HSE06 run on ErZrCo2 in Fm-3m, +3% (110) biaxial strain finished: volume = 18.9 Å³ per atom
r²SCAN+rVV10 run on Hf2TaS2Se4 in P3m1, -1.6% [0001] uniaxial strain finished: volume = 22.9 Å³ per atom
PBEsol run on NaLi2MoO4 in P-421m finished: volume = 9.1 Å³ per atom
PBEsol run on Mg2SnO4 in C2/m finished: volume = 11.4 Å³ per atom
r²SCAN+SOC run on W3Co2Al3 in P-62m, -2.4% (11-20) biaxial strain finished: volume = 14.1 Å³ per atom
r²SCAN run on PbHg2SeTe2 in P3m1, at 2 GPa finished: volume = 35.1 Å³ per atom
PET-MAD-S 1.6 (machine-learned potential) run on ScTi5N6 in C2/m, 4 GPa finished: volume = 9.7 Å³ per atom
r²SCAN+rVV10 run on W2Re2S3Te5 in P3m1 (remark: doubtful) finished: volume = 22.6 Å³ per atom
r²SCAN run on WIr2Co in P4/mmm finished: volume = 13.6 Å³ per atom
r²SCAN run on In3S4 in P-43m finished: volume = 27.9 Å³ per atom [expt.: In3S4 (Fd-3m): volume 22.02 Å³/atom (diffraction)]
PBEsol run on V3Pd in Pm-3m finished: volume = 13.5 Å³ per atom [expt.: V3Pd (Pm-3n): volume 14.07 Å³/atom (diffraction)]
optPBE-vdW run on Ag2HgGeSOTe2 in P1, -1% (001) biaxial strain finished: volume = 24.9 Å³ per atom
PBEsol run on MnAgCuAl in F-43m, -2% (001) biaxial strain finished: volume = 14.1 Å³ per atom
PBEsol run on Y2ZrCu6 in P6/mmm finished: volume = 16.6 Å³ per atom
r²SCAN run on In3As2Sb in Immm finished: volume = 24.7 Å³ per atom
rev-vdW-DF2 run on GeSbTe3 in P21/m finished: volume = 30.3 Å³ per atom